Simulation summary

| crystal | space group | case | lab value | theory | remark | average volume per atom [A^3/atom] |
|---|---|---|---|---|---|---|
| Ta3VO8 | I-42m | - | - | HISS | - | 10.1 |
| SrAuO2 | C2/m | -0.5% uniaxial strain along [010] | - | r²SCAN | - | 15.8 |
| VMoGe3As | Cm | - | - | PBEsol | - | 14.7 |
| BaSrHgP2 | Cmc21 | - | - | SevenNet-l3i5 (machine-learned potential) | - | 29.1 |
| Ta3TiRh4Cu16 | P-43m | - | - | PBEsol | - | 12.5 |
| NaScSSe | R3m | - | - | SevenNet-0 (machine-learned potential) | - | 21.9 |
| C8H8N18O8 | P-1 | (001)-plane biaxial strain: +1% | unstrained C8H8N18O8 (P-1): volume = 10.31 Å³/atom (85 K, diffraction) | r2SCAN+D3(BJ) | - | 10.1 |
| Al3GaP4S12Se4 | P1 | - | - | PBEsol | - | 22.9 |
| Sb4As2SeS2 | P-1 | P-1 ordered phase | - | PBEsol | - | 25.4 |
| IrNiCu3Al5 | Cm | - | - | PET-OMat-S (machine-learned potential) | - | 14.0 |
| Na4GaI5 | C2/m | - | - | PBEsol | - | 33.1 |
| cubic BaZrO3 | Pm-3m | started as P4/mbm | volume = 14.73 Å³/atom (diffraction) | BLYP | - | 15.6 |
| NiFe2Se4 | C2/m | (001)-plane biaxial strain: -0.75% | - | PBEsol | - | 15.4 |
| Sr2FeCuO4 | C2/m | pressurized to 4.5 GPa | - | rigid-ion Morse (force field) | doubtful: it relaxed to a cell whose proportions differ from the given one's by over 8% | 13.5 |
| Pt4Ni3PdAu4In4 | I4mm | - | - | r²SCAN | - | 16.0 |
| Ru2NiCuAl2 | P4mm | pressurized to 20 GPa | - | PBEsol | - | 11.5 |
| L11 PtCo | R-3m | - | PtCo (P4/mmm): volume = 13.34 Å³/atom (diffraction) | r²SCAN | - | 13.4 |
| CdHgTiSe4 | I-4 | - | - | PET-MAD-S 1.6 (machine-learned potential) | - | 28.0 |
| Cd4AsSe2I | Aem2 | - | - | MACE-MPA-0+D3(BJ) (machine-learned potential) | - | 31.1 |
| URh2Si2 | Fmmm | - | URh2Si2 (I4/mmm): volume = 16.10 Å³/atom (diffraction) | HSE06 | - | 16.2 |
| Hf3NbO8 | Cmmm | +4.5% [010] uniaxial strain | - | r²SCAN | - | 11.0 |
| Pd2Fe2Co3 | R3m | - | - | PBEsol | - | 12.1 |
| MoCoGe | P6_3mc | pressurized to 6 GPa | - | PET-OMat-S (machine-learned potential) | - | 13.3 |
| Y2Co4Si3P | P4mm | -2% [110] uniaxial strain | - | PBEsol | - | 13.8 |